First-principles data

SnIn2S2Te2 [I-4m2], on the lattice of SnBi2S2Te2 / DFT-LDA / density of states within about 0.2 eV of the Fermi level 0.383 states/eV per atom
ZrSiC2 [P3m1] / WC / mean electron effective mass 3.26 electron masses
HfZrGe2O8 [I-4, #82] / GGA-PBEsol (remark: doubtful) / hole mass (harmonic mean over directions) 1.412 m_e
Sb2Fe2Ga2O9 [Pbam] / PBE+U / net magnetic moment 0.0 μB per atom
GeSi13 [R3m, #160], (0001)-plane biaxial strain: +2% / GFN1-xTB (tight binding) / hole mass (harmonic mean over directions) 0.312 m_e
CaMg2Bi2 [P-3m1], +1% uniaxial strain along [1-100] / GGA-PBEsol / lowest optical phonon at the zone centre (negative if imaginary) 57.31 cm⁻¹
LiCd5O3F5 [R3m, #160] / GGA-PBEsol / volume 15 Å³ per atom
KSbO3 [R-3] / DFT-LDA / volume 15 Å³ per atom [measured: volume 15.11 Å³/atom (diffraction)]
NaCoO2 (sodium cobalt oxide) [Pmmn, #59] / optB86b-vdW+U (remark: doubtful: it includes the strain energy of another functional's geometry) / energy relative to the R-3m structure 199.5 meV/atom
SrCaW2Se6 [P4/mmm, #123] / GGA-PBEsol (remark: doubtful) / density of states within about 0.2 eV of the Fermi level 0.402 states/eV per atom
Cd4SeTe3 [P-4m2, #115] / GGA-PBEsol (remark: doubtful) / lattice constant c 12.70 Å
TlAlF4 (thallium tetrafluoroaluminate) [I4/mcm, #140], (110)-plane biaxial strain: +0.75% / GGA-PBEsol (remark: doubtful) / hole mass (harmonic mean over directions) 1.291 m_e
TaNbO5 [Pmn21, #31], uniaxial strain ε = -1.5% along [001] / r²SCAN / lattice constant a 3.860 Å / lattice constant b 3.933 Å / lattice constant c 12.79 Å / density 6.053 g/cm³ / mean distance to the nearest neighbour 1.872 Å / shortest distance from O to its first shell of neighbours 1.783 Å
low cristobalite (silicon(IV) oxide), ε = +2% along [001], all other strain components zero / HSE06@PBE / calculated smallest direct gap 7.393 eV [measured: unstrained SiO2 (P42/mnm): optical gap 8.75 eV (single crystal, 290 K, optical absorption threshold)]
W2Co2CuAl3 [Pmmm] / EAM (force field) (remark: doubtful: it relaxed to a cell whose proportions differ from the given one's by over 8%) / lowest optical phonon at the zone centre (negative if imaginary) 84.95 cm⁻¹
CoAg [P-6m2, #187] / r²SCAN / net magnetic moment 0.9 μB per atom